Calculated properties

compound & symmetry & case & experimental value & theory & remark & result \\
\hline
Sr2NiWO6 & I4/m & - & ordered moment 1.9 μB (tetragonal B-site ordered double perovskite, for Ni, 1.5 K, neutron powder diffraction) & r2SCAN+U+rVV10 & - & largest local moment 1.71 μB; magnetisation μ0M 0.00 T; energy of the lowest non-ferromagnetic order relative to the ferromagnetic state -14 meV per magnetic atom \\
SiAs4Se8 & F-43m & (100) surface & - & r2SCAN+rVV10 & - & IP 5.20 eV \\
Li2ZrO3 & C2/c & - & - & r2SCAN+rVV10 & - & total magnetic moment per atom 0.00 μB per atom \\
KPt6TlB2 & P6/mmm & - & - & r2SCAN+rVV10 & - & volume per atom 15.4 Å³ per atom \\
ZrGeTe4 & Cmc21, No. 36 & - & band gap 0.5 eV (photoresponse onset) & hybrid DFT (HSE06) & - & calculated electronic band gap 0.79 eV \\
Cu4SnGe & Cmcm & - & - & DFT (r2SCAN) & - & density 8.57 g/cc; energy relative to competing phases 34 meV atom⁻¹; E_coh 3.75 eV/atom; density of states at the Fermi energy 0.33 per eV per atom \\
ordered W0.5Mo0.5O3 & Amm2, No. 38 & - & - & DFT (r2SCAN) & - & volume per atom 14.1 Å³ per atom \\
MgNi3B2 & P6422, No. 181 & (10-10) slab & - & the study of a molecule's splitting in DFT (r2SCAN, on a path from the gas that only a learned potential relaxed) & on the MgNi side of (10−10) & r2SCAN activation energy for H2S dissociation from the gas phase 0.00 eV \\
Hf9Mo4Co & P63/mmc, No. 194 & - & - & r2SCAN+rVV10 & - & shear elastic modulus 56 GPa; elastic modulus (E) 149 GPa \\
Ce2NiAl4Ge2 & I4/mmm, No. 139 & - & - & DFT (r2SCAN) & - & elongation of the Wulff shape 1; flatness of the equilibrium crystal habit 1.24; fractional area of the dominant set of symmetry-equivalent faces on the Wulff polyhedron 24 %; ⟨γ⟩_Wulff 1.136 J/m2; formation energy of a 5 nm nanoparticle -0.487 eV/atom; degree of sphericity of the equilibrium crystal habit 0.94 \\
NbBrCl4 & P-1, No. 2 & (1-11) slab & - & r2SCAN+rVV10 & - & surface energy 0.13 J/m2 \\
Zr2Ni2Ag & P4/mbm, No. 127 & (101) slab, no spin & - & DFT (r2SCAN) & - & surface energy 1.97 J/m2 \\
Ag2Ga2Se3S & C2 & Se vacancy & - & r2SCAN, against HSE06's band edges & - & donor level below the CBM 1.10 eV; acceptor ionization energy 1.29 eV; min(ET − EV, EC − ET) for the deepest defect level 0.55 eV \\
In2SeS & P3m1 & - & - & an optimally tuned hybrid (PBE-based) & - & tuned short-range exact-exchange mixing parameter 34.5 %; spread of the WF selected for tuning 5.09 Å² \\
Ca3Al8ZrO16 & Cm, No. 8 & - & - & hybrid DFT (HSE06) & - & calculated electronic band gap 1.57 eV \\
Ti7TaC8 & Fm-3m, No. 225 & isolated Se solute atom & - & DFT (r2SCAN) & - & enthalpy of solution of Se substituting for C 0.47 eV; solution energy of Se on the C site at saturation 2.42 eV; misfit volume of substitutional selenium on the carbon sublattice 13.1 Å³ \\